## CrVO4-type PVO4 (Cmcm)
PBE+U results
unit cell dimension a: 5.293 Å
cell parameter along the b axis: 7.941 Å
c lattice constant: 6.449 Å
experiment: a = 5.232, b = 7.774, c = 6.285 Å (diffraction, on the paper's own axes)

## 4H-zinc sulfide, ε_biax = +0.8% in the (10-10) plane
Stillinger-Weber (force field) results
V/N: 19.9 Å³ per atom
experiment: unstrained ZnS (4-layer polytype, P63mc): volume = 19.81 Å³/atom (diffraction)

## VAsCl (Amm2), uniaxial strain ε = -1.6% along [001]
PBE+D3(BJ) results
V/N: 17.6 Å³ per atom

## GaBN2 (P3m1)
PBEsol results
V/N: 8.6 Å³ per atom